Computed values

When the Vac_Mg× defect (site 2 of 3) in monoclinic Mg5ZnO6 [P2/m] (calculated in a cell of 24 atoms) is calculated with rSCAN, the net spin moment of the cell is 2 μB and the largest spin moment on one atom is 0.241 μB.
We ran PBEsol on B3 AgBr and found that its bulk modulus is 37 GPa. In the lab, AgBr (Fm-3m) shows a bulk modulus of 40.7 GPa (298 K, adiabatic).
We ran MACE-MPA-0 (machine-learned potential) on the Ru_Co defect in skutterudite CoP3 (substituted fraction x = 1/8) and found that its substitution energy is 0.1 eV.
We ran PBEsol on MgHg3S2O2 [P3m1] and found that its density is 7.569 g/cm³, its mean distance to the nearest neighbour is 2.285 Å, its lattice constant a is 3.755 Å, its lattice constant c is 12.98 Å, its mean distance from O to its nearest neighbour is 2.201 Å and its mean distance from S to its nearest neighbour is 2.479 Å.
We ran LDA on AlIn2NP2 [Pm] (remark: doubtful: it includes the strain energy of another functional's geometry) and found that its energy of mixing from In3NP2 and Al3NP2 in the Pm structure is 23.41 meV/atom.
We ran PBEsol on cubic Na4BrCl3 [Pm-3m] and found that its density is 2.493 g/cm³, its mean distance to the nearest neighbour is 2.850 Å, its lattice constant a is 5.701 Å, its mean distance from Cl to its 6 nearest neighbours is 2.850 Å and its mean distance from Br to its 6 nearest neighbours is 2.850 Å.
When the Ga_Al defect in α-NaAlO2 (substituted fraction x = 1/16) is calculated with r2SCAN+D3(BJ), the substitution energy is 3.1 eV.
We ran PW91 on the Sn_Ti× defect (next to 6 N) in trigonal Ti2SnCN2 [P3m1] (calculated in a cell of 24 atoms) and found that its density of states within about 0.4 eV of the Fermi level is 0.285 states/eV per atom.
When the (11-20) rhombohedral ScInN2 surface [R-3m] (slab thickness = 8.1 Å) is calculated with PET-OMAD-S (machine-learned potential), the surface energy is 2.2 J/m2.
When marcasite FeS2 is calculated with PET-OMAD-S (machine-learned potential), the volume is 13 Å³/atom. When FeS2 (Pnnm) is measured, the volume is 13.61 Å³/atom (diffraction).
We ran PBE on the (11-20) trigonal MgZnO2 surface [P3m1] (slab thickness = 6.6 Å) and found that its surface energy is 1.1 J/m2.
We ran LDA on a two-dimensional (2D) nanosheet of rhombohedral GeSb2Te4 [R3m] (1-layer-thick film) and found that its energy of formation is -0.1 eV/atom.
We ran PBE on cubic In3GaSb4 [P-43m] and found that its energy of mixing from InSb and GaSb in the F-43m structure is 9.975 meV/atom.
We ran PBE+D3(BJ) on the Cl_Te defect (next to 3 Sc) in rhombohedral ScSbSeTe2 [R3m] (doped with 25% chlorine) and found that its lattice constant a is 3.949 Å, its lattice constant c is 30.50 Å, its mean distance from the doped site to its 3 nearest neighbours is 2.708 Å and its change in volume per atom is -1.046 %.
When the Zn_Co defect (next to 8 Co and 4 Ir) in orthorhombic IrCo3 [Cmmm] (doped with 8.33% zinc) is calculated with PBEsol, the lattice constant a is 5.093 Å, the lattice constant b is 7.105 Å, the lattice constant c is 2.575 Å, the mean distance from the doped site to its 12 nearest neighbours is 2.582 Å and the change in volume per atom is 1.478 %.
When the (110) B2 NiAl surface [Pm-3m] (slab thickness = 12.2 Å) is calculated with EAM (force field), the surface energy is 1.9 J/m2.
When the (010) orthorhombic Ta2MoCN2 surface [Amm2] (slab thickness = 18.2 Å) is calculated with r2SCAN, the surface energy is 3.5 J/m2.
We ran r2SCAN+D4 on orthorhombic Sb2Se3 [Pnma] (remark: doubtful: it includes the strain energy of another functional's geometry) and found that its energy of formation is -0.3 eV/atom. When it is measured, the formation enthalpy is -30.5 kcal/mol (298 K, high-temperature calorimetry).
We ran PBE on the (110) tetragonal CoAgAl2 surface [P4/mmm] (slab thickness = 8.2 Å) and found that its work function is 4.7 eV.
We ran HSE06@PBE on the (0001) rhombohedral GaAlO3 surface [R-3] (slab thickness = 8.9 Å) and found that its electron affinity is 2.7 eV.
We ran PW91 on zinc-blende CoN and found that its density of states within about 0.2 eV of the Fermi level is 0.752 states/eV per atom and its mean Fermi velocity is 4.858 10⁵ m/s.
When IrCoSi2 [P21] is calculated with PBE, the energy of formation is -0.6 eV/atom.
When the Vac_N× defect in tetragonal Ca4In2N [I41/amd] (calculated in a cell of 28 atoms) is calculated with PBEsol, the density of states within about 0.4 eV of the Fermi level is 0.352 states/eV per atom.
We ran r2SCAN on the (100) monoclinic SnSi3 surface [P2/m] (11.4 Å film with H-terminated surfaces) and found that its ionization energy is 4.6 eV.